r2SCAN gives K₃Ag₂O₄ (potassium silver oxide) [No. 12] a density of 3.72 g/cm³, an energy above competing phases of 34 meV/atom and a cohesive energy of 3.07 eV/atom.

rev-vdW-DF2 predicts that ordered In₀.₅Ga₀.₅S [No. 186] has a volume of 24.3 Å³/atom.

r2SCAN gives Ba3La2Al2O7(O2)2 [I4mm] a formation energy of -2.89 eV/atom.

r2SCANh gives chalcopyrite GaCuSe₂ a magnetic moment of 0.00 μB/atom.

r2SCAN+U predicts that Cs4NiO2Br3 [P-1] has a calculated least direct gap of 2.00 eV.

r2SCAN+U predicts that ThFeI₅Cl [No. 1] has a density of 4.55 g/cm³ and an energy above competing phases of 70 meV/atom.

r2SCAN+U predicts that FeO2 [P-31m] has a largest atomic moment of 3.70 μB, a magnetisation of 0.00 T and a size of the spin polarisation at Fermi level of 0.0 %.

a test of r2SCAN+rVV10's magnetic order (no splitting calculated) gives LiTiF₄ (lithium titanium fluoride) [No. 109] a mean altermagnetic splitting in HSE06 of 0.000 eV.

PBE gives BaCo2Ru2B4 [P-4] a bulk modulus of 182 GPa.

r2SCAN predicts that L12 Rh₃Zr (element: Rh) has a binding energy of the loosest Rh atom of 2.31 eV, a volume that the loosest Rh atom takes up of 4.4 Å³ and a change of the cell's net moment with one Rh atom removed of 0.00 μB.

r2SCAN+U predicts that Ni₆Sb₂O₁₁ [No. 2] has a density of 6.14 g/cm³.

r2SCAN+rVV10 gives AgHgCl₄ (silver mercury chloride) [No. 14] a volume of 25.0 Å³/atom.

In the lab, Tl3TaS4 (I-43m) shows a band gap of 2.7 eV (optical absorption edge). an optimally tuned hybrid with spin-orbit coupling predicts that Tl3TaS4 [I-43m] has a calculated band gap of 2.93 eV.

r2SCAN+U predicts that monoclinic FeNa₃F₆ has a formation energy of -2.90 eV/atom.

In the lab, KVO3 (Pbcm) shows a band gap of 3.1 eV (powder, 295 K, diffuse reflectance). r2SCAN+rVV10 gives KVO₃ (potassium vanadium oxide) [No. 4] a calculated least direct gap of 3.22 eV.

r2SCAN predicts that NaBiF₄ (sodium bismuth fluoride) [No. 143] has a volume of 13.1 Å³/atom.

r2SCAN gives GaTaF₆ (gallium tantalum fluoride) [No. 2] a formation energy of -2.80 eV/atom.

PBE predicts that Bi₂LaO₄Cl [No. 123] has a density of 7.39 g/cm³, an energy above competing phases of -48 meV/atom and a cohesive energy of 4.89 eV/atom.

r2SCAN gives KCu₂F₇ (potassium copper fluoride) [No. 71] a formation energy of -1.98 eV/atom.

r2SCAN predicts that Rh₂Hf₂SiTe [No. 115] has a volume of 19.3 Å³/atom.

r2SCAN+rVV10 predicts that RbPbCl₃ (rubidium lead chloride) [No. 161] has a formation energy of -1.77 eV/atom.

r2SCAN+rVV10 predicts that Ag2PbCdS4 [Pc] has a volume of 25.0 Å³/atom.

r2SCAN+rVV10 predicts that intermetallic ZrVCrIn [No. 216] has a calculated least direct gap of 1.24 eV.

vdW-DF-cx gives 2H-NbLiSe₂ [No. 194] a magnetic moment of 0.00 μB/atom.